Q: What does HSE06 give for Cu2Ga2Te3S (C2, monoclinic)?
A: The volume per atom is 25 Å^3/atom.

Q: What does r2SCAN give for MoIr7 (Fm-3m, cubic)?
A: The volume per atom is 14 Å^3/atom.

Q: What does r2SCAN give for ScNbB3 (Cmcm, orthorhombic)?
A: The volume per atom is 11 Å^3/atom.

Q: What does r2SCAN+U give for YCrTeO6 (P-31c, trigonal)?
A: The volume per atom is 12 Å^3/atom.

Q: What does r2SCAN+rVV10 give for Ta2Ge (Pnma, orthorhombic)?
A: The volume per atom is 17 Å^3/atom.

Q: What does HSEsol give for Cd2Zn2Te3Se (C2, monoclinic)?
A: The volume per atom is 29 Å^3/atom.

Q: What does r2SCAN give for bismuth orthoarsenate (BiAsO4) (I41/a, tetragonal)?
A: The volume per atom is 13 Å^3/atom.
Measurements on it find a volume of 12.58 Å³/atom (diffraction).

Q: What does r2SCAN+rVV10 give for LiAlTe2 (I-42d)?
A: The volume per atom is 30 Å^3/atom.